We ran DFT (PBEsol) on AgH2N [I-4] (at 2 GPa) and found that its electronic DOS in a window of about ±0.4 eV centered on the Fermi energy is 0.037 states/eV per atom. When monoclinic Ag2CO3 (+1.5% biaxial strain in the (100) plane) is calculated with DFT (PBE), the calculated band gap is 0.5 eV. Experimentally, Ag2CO3 (P21/m) has an optical gap of 2.36 eV (from a Tauc plot for an indirect gap, at an unstated temperature, by diffuse reflectance, on a powder). We ran r²SCAN+D3(BJ) on bcc Rb (+2% uniaxial strain along [001]) and found that its electronic DOS in a window of about ±0.2 eV centered on the Fermi energy is 0.820 states/eV per atom, its Fermi velocity averaged over the Fermi surface is 8.158 10⁵ m/s, its total energy per atom referenced to zero strain is -0.199 meV per atom and its uniaxial normal stress (compression negative) is -0.017 GPa. When Cs2SiF6 [Fm-3m] is calculated with GW (G0W0 from PBEsol), the calculated smallest valence-to-conduction band gap at the same k-point is 11.07 eV. When ScY2AlO6 [P-6m2] is calculated with r²SCAN+rVV10, the hole effective mass (harmonic mean over directions) is 1.466 m0, the shear modulus (VRH average) is 79.68 GPa, the Hill-averaged Young's modulus is 207.9 GPa, the stiffness matrix element C11 is 265.4 GPa and the stiffness matrix element C12 is 136.3 GPa. When tetragonal NbTa3C4 [P4/mmm, no. 123] is calculated with LAK, the electronic DOS in a window of about ±0.2 eV centered on the Fermi energy is 0.311 states/eV per atom. We ran PET-MAD-S 1.6+D3(BJ) (machine-learned potential) on tetragonal VTaO5 [I4mm, no. 107] (at 6 GPa) and found that its volume per atom is 16 Å³ per atom. In experiments on VTaO5 (Pnma) at ambient pressure, the volume is 16.19 Å³/atom (diffraction). When rhombohedral NiCo3Si4 [R3, no. 146] (-3% uniaxial strain along [1-100]) is calculated with GFN1-xTB (tight binding), the volume per atom is 12 Å³ per atom. We ran r2SCAN meta-GGA on cubic ZrBaO3 [Pm-3m, no. 221] (-1.6% uniaxial strain along [110]) and found that its m_e* is 0.49 m0. We ran DFT (PBEsol) on rhombohedral Cd5SSe4 [R3m, no. 160] (+3% biaxial strain in the (001) plane) and found that its m_e* is 0.06 m0. We ran r²SCAN+rVV10 on cubic Li3Pd [Pm-3m, no. 221] and found that its lowest q = 0 optical phonon frequency ν_opt (minus sign if imaginary) is 210.0 cm^-1. We ran HSE06@PBE on wurtzite AlSb (-2.25% uniaxial strain along [0001]) and found that its calculated smallest valence-to-conduction band gap at the same k-point is 1.361 eV. Experimentally, unstrained AlSb (phase not stated) has a smallest direct gap of 2.3 eV (0 K, at zone centre). When Heusler SnCuNi2 (-1.2% uniaxial strain along [111]) is calculated with DFT (PBE), the volume per atom is 13 Å³ per atom. In experiments on unstrained SnCuNi2 (Fm-3m), the volume is 13.05 Å³/atom (diffraction). We ran PBE0 on trigonal SnGeSi2O8 [P3m1, no. 156] and found that its calculated smallest valence-to-conduction band gap at the same k-point is 5.291 eV. We ran SevenNet-l3i5 (machine-learned potential) on AlB2-type TiB2 and found that its formation energy is -1.1 eV per atom. Measurements on TiB2 (P6/mmm) find a formation enthalpy of -323.9 kJ/mol. We ran Stillinger-Weber (force field) on trigonal ZnCdSSe [P3m1, no. 156] (-1% biaxial strain in the (0001) plane) and found that its total energy per atom referenced to zero strain is 2.034 meV per atom and its ⟨σ_∥⟩ (tension positive) is -1.370 GPa. We ran PET-OMat-S (machine-learned potential) on rhombohedral NiAgAsBr [R3m, no. 160] and found that its stiffness matrix element C44 is 10.96 GPa, its Poisson's ratio (Hill) is 0.392, its v_L (polycrystal) is 3.314 km s⁻¹, its transverse wave speed c_T in a polycrystalline solid is 1.396 km s⁻¹ and its elastic-constant Debye temperature T_D is 172.7 K. We ran DFT (PBE) on monoclinic NiHfGe2Si2 [C2, no. 5] and found that its electronic DOS in a window of about ±0.2 eV centered on the Fermi energy is 0.511 states/eV per atom. We ran DFT (PBE) on H4MgO2BrCl [Cm] and found that its calculated smallest valence-to-conduction band gap at the same k-point is 4.461 eV. When Ir5Sn7 [I4mm] is calculated with DFT (PBE), the a-axis lattice constant is 8.665 Å, the lattice parameter c is 6.556 Å, the ρ is 12.09 g/cm³, the avg. NN distance r_NN is 2.674 Å, the shortest Sn–X distance (X in the first shell) is 2.626 Å and the longest center-to-vertex distance in the Sn coordination polyhedron is 3.278 Å. When cubic AlTlMg2 [F-43m, no. 216] is calculated with DFT (PBEsol) (remark: doubtful), the Fermi velocity averaged over the Fermi surface is 9.198 10⁵ m/s. We ran PBE+U on monoclinic NbCoCaO5 [C2/c, no. 15] and found that its largest local spin magnetic moment μ_spin is 3.000 μB. When NbW2CN2 [P-6m2] is calculated with AM05, the volume per atom is 10 Å³ per atom. We ran PET-OMat-S (machine-learned potential) on orthorhombic Ni6Pd [Immm, no. 71] and found that its volume per atom is 11 Å³ per atom.